[DFT (PBEsol)] Ta2Co12P7 (space group P-6): mass density = 9.311 g cm⁻³, nearest-neighbor distance averaged over all atoms = 2.191 Å, unit-cell edge length a = 8.735 Å, lattice parameter c = 3.471 Å, average distance from the Ta site to the atoms in its nearest-neighbour shell = 2.813 Å
[BLYP] Cd2Mg3Se2Te3 (space group Cm): calculated minimum direct energy gap = 1.373 eV
[DFT (PBE)] Pt2GeSi (space group Pm), external pressure of 4 GPa: density of electronic states g(E) within roughly 0.4 eV on either side of the Fermi level = 0.251 states/eV per atom
[PBE+U] K2Li4Mn2O5 (space group P21/c): calculated k-mesh bandgap (can be wider than the actual bandgap, values under 0.1 eV given as 0) = 1.06 eV
[DFT (PBE)] Cd2SeTe (space group P-4m2): volume = 33 Å3/atom
[DFT (PBE)] GaYN2 (space group P-6m2): calculated electronic band gap = 0.0 eV
[DFT (PBE)] PtPd4RuSi3 (space group Pm): density of electronic states g(E) within roughly 0.2 eV on either side of the Fermi level = 0.391 states/eV per atom
[DFT (PBEsol)] LiMo2O4 (space group Fd-3m): volume = 10 Å3/atom
[TPSS] alpha-Nb2C (space group Pnma), [010] axis strained by +1.6%, remaining dimensions unchanged: calculated electronic band gap = 0.0 eV; vs experimental value: unstrained NbC0.5 (alloy, orthorhombic): band gap = 0 eV (a metal, no gap)
[DFT (PBEsol)] Ba2TiRuO6 (space group Pmm2): magnetic moment per atom = 0.0 μ_B/atom
[DFT (PBE)] AgTe (space group Pnma), -1.2% biaxial strain in the (001) plane: volume = 27 Å3/atom; vs experimental value: unstrained AgTe (Pnma): volume = 25.74 Å³/atom (diffraction)
[bond-order (force field)] Cd5Se2Te3 (space group I-4m2), [110], [001] shear strain component = +3.6%: strain energy E_s = 2.970 meV atom⁻¹, σ_shear = 0.862 GPa